First-principles data

Calculations on ilmenite SnTiO₃ with DFT (LDA) yield a computed minimum direct energy gap of 1.577 eV. With DFT-HSE06, we obtain for Ag₂ZrCl₆ [R3̄] a computed minimum direct energy gap of 4.090 eV. With DD-r²SCANH, we obtain for Li2O [Fm-3m] (-4.5% biaxial strain in the (110) plane) a computed minimum direct energy gap of 9.626 eV. With DFT-HSE06, we obtain for Sr₂Zn₂Sb₂O [P6₃/mmc] a computed minimum direct energy gap of 1.735 eV. Calculations on BaHfS₃ [R3̄c] with r²SCANh yield a computed minimum direct energy gap of 2.053 eV. Calculations on Na₂HgSe₂ [I4/mmm] (+1.6% equibiaxial strain in (001), other strain components zero) with GW (G₀W₀@r²SCAN) yield a computed minimum direct energy gap of 3.216 eV. Calculations on AgCuAl₂Te₄ [I4̄] ((100) in-plane biaxial strain of +3%) with evGW0@r²SCAN yield a computed minimum direct energy gap of 1.867 eV. Calculations on Sn2ZrSe6 [R-3] (-1.2% biaxial strain in the (0001) plane) with HSE06+D3(BJ) yield a computed minimum direct energy gap of 1.162 eV, an energy relative to the unstrained structure of 2.835 meV atom⁻¹ and a mean in-plane normal stress in the tension-positive convention of -1.578 GPa. Calculations on Ag₃TaSSe₃ [R3m] ((0001) in-plane biaxial strain of -2.25%) with DFT-HSE06 yield a computed minimum direct energy gap of 2.982 eV. With ωB97X, we obtain for ordered ThNBr₀.₂₅Cl₀.₇₅ [I4mm] a computed minimum direct energy gap of 8.798 eV. Calculations on K₂Ba₂BiSb [P4̄m2] (-2.25% equibiaxial strain in (100), other strain components zero) with DFT-PBEsol yield a computed minimum direct energy gap of 0.965 eV. With GW (G₀W₀@HSE06), we obtain for MgHg₂Zn₃S₆ [P3m1] (pressurized to 1.5 GPa) a computed minimum direct energy gap of 2.217 eV. With r²SCAN+D3(BJ), we obtain for In3GaS4 [R3m] a computed minimum direct energy gap of 1.268 eV. Calculations on ordered Sn₀.₂₅Ge₀.₅Si₀.₂₅O₂ [P4̄] with r²SCAN+D3(BJ)-ATM yield a computed minimum direct energy gap of 4.039 eV. With r²SCAN0, we obtain for Ga4As3Bi [P-43m] a computed minimum direct energy gap of 1.184 eV. With DFT-HSE06, we obtain for ordered CsBa₀.₂₅Sr₀.₇₅Bi [I4̄2m] ((001) in-plane biaxial strain of +0.8%) a computed minimum direct energy gap of 1.221 eV, an energy relative to the unstrained structure of 0.424 meV atom⁻¹ and a mean in-plane normal stress in the tension-positive convention of 0.162 GPa. With PBE0+SOC, we obtain for CaB₂HfO₆ [R3̄c] ((0001) in-plane biaxial strain of -3.6%) a computed minimum direct energy gap of 7.654 eV. Calculations on MgZnO2 [I41/amd] with GW (G₀W₀@r²SCAN) yield a computed minimum direct energy gap of 5.226 eV. In the lab, MgZnO2 (alloy, P63mc) shows a band gap of 4.5 eV (film). Calculations on AgGaCl3Br [P1] (+2% uniaxial strain along [100], other dimensions held) with HISS yield a computed minimum direct energy gap of 5.490 eV. With DFT-HSE06, we obtain for ordered Mg₀.₅Hg₀.₅S [P3m1] (ε_[11̄00] = +2.25%, uniaxial) a computed minimum direct energy gap of 1.445 eV, an energy relative to the unstrained structure of 2.056 meV atom⁻¹ and a stress along the uniaxial loading direction (positive for tension) of 1.229 GPa. Calculations on CdAlSbSe [R3m] (-3% equibiaxial strain in (0001), other strain components zero) with GW (G₀W₀@HSE06) yield a computed minimum direct energy gap of 1.644 eV. Calculations on Na₂PbGeSe₄ [Cm] ((010) in-plane biaxial strain of +2.25%) with BLYP yield a computed minimum direct energy gap of 1.497 eV. Calculations on KAgCdS₂ [P2/c] with DFT-PBEsol yield a computed minimum direct energy gap of 2.367 eV. As measured, KAgCdS2 (alloy, P-3m1) has a band gap of 1.92 eV (diffuse reflectance). Calculations on NaAg₃TiS₄ [P4̄3m] with LAK yield a computed minimum direct energy gap of 2.106 eV. Calculations on Si2N2O [Cmc21] (+0.8% biaxial strain in the (100) plane) with GW (G₀W₀@PBEsol) yield a computed minimum direct energy gap of 7.033 eV. With DFT-HSE06, we obtain for Sc2GaAl2N5 [R-3m] (on the lattice of Sc2InAl2N5) a computed minimum direct energy gap of 2.713 eV. With DFT-PBEsol, we obtain for Y₂Ge₂O₇ [C2/m] (+2% equibiaxial strain in (001), other strain components zero) a computed minimum direct energy gap of 3.807 eV. With rMS-RPBEl, we obtain for KBe₂BO₃F₂ [R32] (remark: doubtful: it relaxed to a cell whose proportions differ from the given one's by over 8%) a computed minimum direct energy gap of 6.683 eV. When it is measured, the optical gap is 8.43 eV (UV absorption edge). With DFT-HSE06, we obtain for Zn₂Pb₂SnS₅ [R3m] a computed minimum direct energy gap of 0.910 eV. With WC, we obtain for wurtzite ZnS [P63mc] (+2% biaxial strain in the (10-10) plane, other dimensions held) a computed minimum direct energy gap of 1.808 eV. Experiment gives unstrained ZnS (2H, P63mc) a band gap of 3.91 eV (2 K, gap at Gamma). With DD-RSH-CAM, we obtain for TiRhP [F-43m] a computed minimum direct energy gap of 2.496 eV. Calculations on ordered Ga₀.₇₅Al₀.₂₅Sb [Amm2] (ε_[001] = +1.2%, uniaxial) with HSEsol yield a computed minimum direct energy gap of 0.954 eV, an energy relative to the unstrained structure of 0.851 meV atom⁻¹ and a stress along the uniaxial loading direction (positive for tension) of 0.812 GPa.